Simulation summary

Calculations on PdNi₂InSb (space group No. 156) (at 2.5 GPa) with DFT (r2SCAN) yield a unit-cell edge length a of 4.177 Å, a lattice parameter c of 5.315 Å, a volumetric mass density of 9.518 g cm⁻³, an avg. NN distance rNN of 2.546 Å, a distance from antimony to the closest atom in its first coordination shell of 2.421 Å and a first-shell Sb bond distance (max.) of 2.884 Å. Calculations on zircon lutetium orthovanadate (+2.4% biaxial strain in the (001) plane) with hybrid DFT (HSE06) (remark: without LO-TO splitting) yield a maximum zone-center phonon frequency (no LO-TO splitting) of 921 1/cm. Experimentally, unstrained LuVO4 (I41/amd) has a highest zone-centre phonon of 900 cm⁻¹ (single crystal, polarized micro-Raman spectroscopy).